First-principles data

- In2Al2P3As (R3m), +2% uniaxial strain along [0001]: GFN1-xTB (tight binding) atomic volume 24 Å3/atom
- tetragonal La2Sb (P4/nmm): r2SCAN+SOC atomic volume 33 Å3/atom; vs experiment: La2Sb (I4/mmm): volume 32.32 Å³/atom (diffraction)
- orthorhombic PdPtRhSc (Pmmm): MACE-MPA-0 (machine-learned potential) atomic volume 16 Å3/atom
- tetragonal ordered BaSe0.75Te0.25 (I4/mmm): r2SCAN+D3(BJ) atomic volume 38 Å3/atom
- tetragonal GaCd2CuSe4 (I-4): HSE12s atomic volume 25 Å3/atom
- tetragonal RhV8 (I4/mmm), uniaxial [001] strain of +1.2%: PET-OMat-S (machine-learned potential) atomic volume 13 Å3/atom
- BaZrS3 (Pm-3m): PET-MAD-S 1.6 (machine-learned potential) atomic volume 25 Å3/atom
- monoclinic Ce3Li2NaS6 (C2/m): GGA-PBEsol atomic volume 22 Å3/atom
- LiRhTe2 (R-3m): GGA-PBEsol atomic volume 22 Å3/atom
- tetragonal Cu2BaO2 (I4_1/amd), under 9 GPa: GGA-PBEsol atomic volume 15 Å3/atom; vs experiment: Cu2BaO2 (I41/amd) at ambient pressure: volume 16.48 Å³/atom (diffraction)
- monoclinic Zn3PbTeSSe2 (Cm): OFR2 atomic volume 25 Å3/atom
- monoclinic Rh2IrSi2 (C2/m): GGA-PBEsol atomic volume 14 Å3/atom
- tetragonal AgAu (P4/nmm): EAM (force field) atomic volume 17 Å3/atom
- tetragonal ZnNiLa2C (P4/mmm): HSE atomic volume 21 Å3/atom
- cubic ZnCuNiTi (F-43m): DFT-LDA atomic volume 12 Å3/atom
- orthorhombic AgZnSc4Mg4 (Cmmm): GGA-PBEsol (remark: doubtful: it relaxed to a cell whose proportions differ from the given one's by over 8%) atomic volume 21 Å3/atom
- orthorhombic Pt3Ag2La (Cmmm): BEEF-vdW atomic volume 20 Å3/atom
- trigonal ZnPb2SSe2 (P-3m1): r²SCAN atomic volume 25 Å3/atom
- scheelite lutetium niobate: WC atomic volume 12 Å3/atom
- In3NAs2 (P3m1), +1% biaxial strain in the (10-10) plane: DFT-LDA atomic volume 23 Å3/atom
- tetragonal ScBaF5 (P4/mmm): r²SCAN atomic volume 13 Å3/atom
- cubic CdPd2Zr (Fm-3m): MS2 atomic volume 17 Å3/atom
- tetragonal TlAlGa4Ni6 (I4/mmm): MACE-MPA-0 (machine-learned potential) atomic volume 13 Å3/atom
- tetragonal Pd2Cu (I4/mmm): BEEF-vdW atomic volume 15 Å3/atom